Compound, Symmetry, Method, V/N [Å^3/atom], experiment
CrCu₃Ba₄O₈, "P4₂/mmc, no. 131", r2SCAN+U, 15.3, -
As2SeS2, Pmn21, r2SCAN+rVV10, 26.1, -
AuLiO₂, "Pmmm, no. 47", DFT (r2SCAN), 12.4, -
In₃Ni₂Li₃O₈, "C2, no. 5", r2SCAN+U, 10.3, -
FeKTe₂, "C2/m, no. 12", DFT (r2SCAN), 35.2, -
FeO₂H, "Fdd2, no. 43", DFT (r2SCAN), 8.2, FeO2H (Cmc21): volume = 9.32 Å³/atom (diffraction)
CrVH₃, "Cm, no. 8", DFT (r2SCAN), 7.2, -
Sn, "C2/m, no. 12", DFT (r2SCAN), 34.6, "Sn (I41/amd): volume = 27.06 Å³/atom (298 K, diffraction)"